{"formula": "tetragonal ZnInAlTe4", "sg": "I-4, #82", "xc": "HSE06", "volume [Å³/atom]": 32.9}
{"formula": "orthorhombic sodium tetrathioarsenate (Na3AsS4)", "sg": "Pmn21, #31", "xc": "AM05", "volume [Å³/atom]": 28.0}
{"formula": "hexagonal V4ZnC2S", "sg": "P-6m2, #187", "xc": "SevenNet-0 (machine-learned potential)", "isotropic shear modulus μ (Hill approximation) [GPa]": 44.18, "Hill-averaged Young's modulus [GPa]": 120.3, "elastic stiffness c11 [GPa]": 191.0, "elastic stiffness c12 [GPa]": 122.8, "elastic stiffness c13 [GPa]": 112.3, "elastic stiffness c33 [GPa]": 233.1}
{"formula": "Heusler ZrNi2In", "sg": "Fm-3m", "xc": "HSE06", "remark": "without LO-TO splitting", "highest-frequency Γ mode without LO–TO splitting [1/cm]": 197}
{"formula": "tetragonal MgHgZn2Te4", "sg": "P-4m2, #115", "case": "in the CdHgZn2Te4 lattice", "xc": "HSE06", "remark": "without LO-TO splitting", "highest-frequency Γ mode without LO–TO splitting [1/cm]": 278}
{"formula": "rhombohedral BaSbO3", "sg": "R-3, #148", "case": "-0.75% biaxial strain parallel to (11-20)", "lab value": "unstrained BaSbO3 (breathing-distorted cubic perovskite, Fm-3m): highest zone-centre phonon = 672 cm⁻¹ (powder, Raman scattering)", "xc": "r2SCAN", "remark": "without LO-TO splitting", "highest-frequency Γ mode without LO–TO splitting [1/cm]": 612}
{"formula": "Sc2Al3N5", "sg": "Imm2", "xc": "MACE-MPA-0 (machine-learned potential)", "lowest ω_opt(Γ) (< 0 if imaginary) [1/cm]": 128.5}
{"formula": "rhombohedral Sn2Si7C", "sg": "R3m, #160", "xc": "r2SCAN+SOC", "remark": "doubtful: it includes the strain energy of another functional's geometry", "formation energy from the elements [eV/atom]": 0.24}
{"formula": "monoclinic ordered Ga0.2In0.8As", "sg": "Cm, #8", "xc": "PET-MAD-S 1.6 (machine-learned potential)", "formation energy from the elements [eV/atom]": -0.38}
{"formula": "WZrO4", "sg": "Imm2", "case": "on the lattice of WMoO4", "xc": "PBEsol", "near-Fermi-level density of states (DOS, window half-width ≈ 0.2 eV) [states/eV per atom]": 0.267}
{"formula": "tetragonal Sc2Al3", "sg": "P4/m, #83", "xc": "r2SCAN", "volume [Å³/atom]": 18.6}
{"formula": "monoclinic Y2ScAg3O6", "sg": "C2/m, #12", "xc": "r2SCAN", "volume [Å³/atom]": 15.5}